Task: estimate the EAM (force field) result for a neutral monovacancy in Pd (space group No. 139) (referenced to the elemental phases, 27 atoms per supercell, biaxial ε∥ = +1% in (001)).
Answer: energy of formation 1.5 eV
When Pd (phase not stated) is measured, the vacancy formation energy is 1.85 eV (monovacancy enthalpy).

Q: What does DFT (PBEsol) give for the (10-10) facet of hcp Ru (space group No. 194) (film thickness 4.7 Å) (remark: doubtful: it includes the strain energy of another functional's geometry)?
A: The surface energy per unit area is 3.2 J m⁻².

Q: What does DFT (PBE) give for the neutral Hf vacancy (site 1 of 2) in ordered Hf₀.₇₅Ti₀.₂₅N (space group No. 139) (supercell of 32 atoms)?
A: The density of states within about 0.4 eV of the Fermi energy is 0.316 states/eV per atom.

Q: What does DFT-LDA give for the (110) facet of Ti₂CN (space group No. 123) (film thickness 4.2 Å)?
A: The work function φ is 3.5 eV.

Q: What does DFT (PBEsol) give for the (001) facet of CrSi (space group No. 198) (film thickness 11.4 Å) (remark: doubtful)?
A: The work function φ is 4.4 eV.
Experimentally, CrSi (P213) has a work function of 3.47 eV (298 K).

Q: What does DFT (PBEsol) give for neutral Al on the Sc site in YScAl₂N₄ (space group No. 10) (supercell of 32 atoms)?
A: The average nearest-neighbor outward relaxation at the defect site is -0.072 Å and the maximum host-atom displacement is 0.077 Å.

Q: What does DFT (PBE) give for the (110) facet of VAu₄ (space group No. 87) (film thickness 4.6 Å)?
A: The surface energy per unit area is 0.9 J m⁻².

Q: What does DFT (PBEsol) give for the (001) facet of clinocervantite (SbO₂) (film thickness 9.1 Å)?
A: The surface energy per unit area is 1.5 J m⁻².

Task: estimate the DFT-LDA result for ordered Hf₀.₅Ti₀.₅Te₂ (space group No. 164).
Answer: density of states within about 0.4 eV of the Fermi energy 0.407 states/eV per atom

Q: What does DFT (PBEsol) give for substitutional N on the C site (site 1 of 5) in Ti₂Si₃C₅ (space group No. 8) (1 out of 15)?
A: The a is 10.37 Å, the unit cell dimension b is 3.131 Å, the unit-cell edge length c is 7.896 Å, the mean dopant-site bond length (CN = 4) is 1.926 Å and the atomic volume change ΔΩ/Ω0 is -0.843 %.

Task: estimate the r²SCAN+rVV10 result for Ta2Mo2S5Se3 (space group Pm).
Answer: calculated energy gap 0.0 eV

Task: estimate the DFT (PBEsol) result for ScAl₂In₃N₆ (space group No. 8) (remark: doubtful).
Answer: ε∞ (isotropic average) 6.678 and mean long-wavelength refractive index 2.584

Task: estimate the HSEsol result for a freestanding sheet of BiSbSeTe₂ (space group No. 160) (1 monolayer) (remark: doubtful).
Answer: E_vac − E_VBM 5.4 eV

Q: What does r2SCAN meta-GGA give for the (11-20) facet of RhCo (space group No. 166) (film thickness 5.2 Å) (remark: doubtful: it includes the strain energy of another functional's geometry)?
A: The surface energy per unit area is 2.3 J m⁻².

Task: estimate the r2SCAN meta-GGA result for the (100) facet of permingeatite (Cu₃SbSe₄) (film thickness 8.4 Å).
Answer: surface energy per unit area 0.6 J m⁻²

Task: estimate the DFT (PBEsol) result for In₄GaAs₂Sb₃ (space group No. 8).
Answer: formation energy per atom -0.1 eV per atom

Task: estimate the PBE+D4 result for substitutional N on the O site (site 2 of 4) in MgAl₂O₄ (space group No. 160) (1 out of 16).
Answer: net spin magnetisation per cell 1 Bohr magnetons and largest local magnetic moment (spin contribution) 0.792 Bohr magnetons

Task: estimate the DFT (PBE) result for MgCd₄S₄Te (space group No. 119) (remark: without LO-TO splitting).
Answer: highest phonon wavenumber at q = 0 (without LO–TO splitting) 324 cm^-1

Q: What does MACE-MPA-0 (machine-learned potential) give for the (001) surface of LiAg2 (space group P2/m) (6.9 Å film)?
A: The surface energy per unit area is 0.7 J m⁻².

Q: What does r2SCAN meta-GGA give for rock salt KCl?
A: The atomic volume is 31 Å3/atom.
In the lab, it shows a volume of 30.94 Å³/atom (diffraction).

Q: What does PBE+D3(BJ) give for a freestanding sheet of BiSbSTe₂ (space group No. 160) (1 monolayer)?
A: The calculated energy gap is 1.2 eV.

Task: estimate the DFT (PBEsol) result for neutral Sn on the Ge site (next to 4 Ge) in SnGe₂ (space group No. 164) (supercell of 24 atoms).
Answer: average nearest-neighbor outward relaxation at the defect site 0.110 Å and maximum host-atom displacement 0.145 Å

Q: What does PBE+D3 give for the (11-20) facet of ilmenite MgSnO₃ (film thickness 7.9 Å)?
A: The calculated energy gap is 1.4 eV.
When MgSnO3 (phase not stated) is measured, the optical gap is 3.38 eV (film, direct allowed, spray-deposited from 1:1 Mg:Sn solution, annealed at 500 C, Tauc plot).

Task: estimate the r2SCAN meta-GGA result for the (100) facet of ordered Ga₀.₂Al₀.₈P (space group No. 82) (film thickness 17.4 Å) (remark: doubtful: it includes the strain energy of another functional's geometry).
Answer: surface energy per unit area 1.7 J m⁻²